First-principles data

Formula  Symmetry  System  Theory  Remark  Result  measured
WMo2SnSe8  P3m1  on the lattice of WMo2VSe8  rVV10  -  density of states within about 0.4 eV of the Fermi level 0.235 states/eV per atom  -
AlHf2NbO8  I-4m2  -2.4% biaxial strain in the (001) plane  HSE06  -  onset of strong absorption (10 per μm) 5.585 eV; reflectance at 589 nm 11.09 %; refractive index at 589 nm 1.999; extinction coefficient at 589 nm 0.000; refractive index at 193 nm 2.437; extinction coefficient at 193 nm 0.404  -
mercury(II) telluride  P4<sub>2</sub>/mnm  -  rSCAN  -  calculated band gap 0.00 eV  HgTe (F-43m): band gap 0 eV (a semimetal, at an unstated temperature)
MoAu2  P6/mmm  -  EAM (force field)  -  bulk modulus 178 GPa  -
LiIrGe<sub>2</sub>O<sub>6</sub>  R3  -  HSE06  -  calculated band gap 1.95 eV  -
Hf3Sn2O10  R-3m  -  r2SCAN  -  volume 10.8 Å³/atom  -
Sn<sub>5</sub>S<sub>7</sub>  P-3m1  +1.6% biaxial strain in the (0001) plane  LDA  -  volume 22.2 Å³/atom  -
TaVAl<sub>6</sub>  Cmmm  -  BEEF-vdW  doubtful: it includes the strain energy of another functional's geometry  energy relative to the P4/mmm order 1.024 meV/atom  -
Ga6AlN2As5  Cm  -  GFN1-xTB (tight binding)  -  volume 20.0 Å³/atom  -
Ru<sub>4</sub>Pt<sub>3</sub>  Imm2  -  PET-OMat-S (machine-learned potential)  without LO-TO splitting  highest zone-center phonon frequency 212 cm-1  -
ScRhH<sub>6</sub>  R-3m  -  RPA@r²SCAN  -  formation energy -0.18 eV/atom  -
C3H5N9  P-1  -  GW (G0W0@HSE06)  -  calculated smallest direct gap 6.932 eV  -
MgPb<sub>3</sub>Hg<sub>2</sub>Te<sub>6</sub>  C2  -  PBEsol  -  mean electron effective mass 0.58 m_e  -
Al<sub>4</sub>ZrGeO<sub>10</sub>  Amm2  -  PBEsol  -  volume 10.6 Å³/atom  -
Ti<sub>2</sub>Ta<sub>2</sub>AgCu<sub>5</sub>  P4mm  -  BLYP  -  density of states within about 0.2 eV of the Fermi level 0.804 states/eV per atom; largest spin moment on one atom 0.001 μB  -
Ga<sub>3</sub>N<sub>2</sub>As  I-4m2  -  PBEsol  -  density of states within about 0.2 eV of the Fermi level 0.104 states/eV per atom; shear modulus (Hill average) 57.16 GPa; Young's modulus (Hill average) 149.2 GPa; elastic constant C11 202.7 GPa; elastic constant C12 88.08 GPa; elastic constant C13 102.6 GPa  -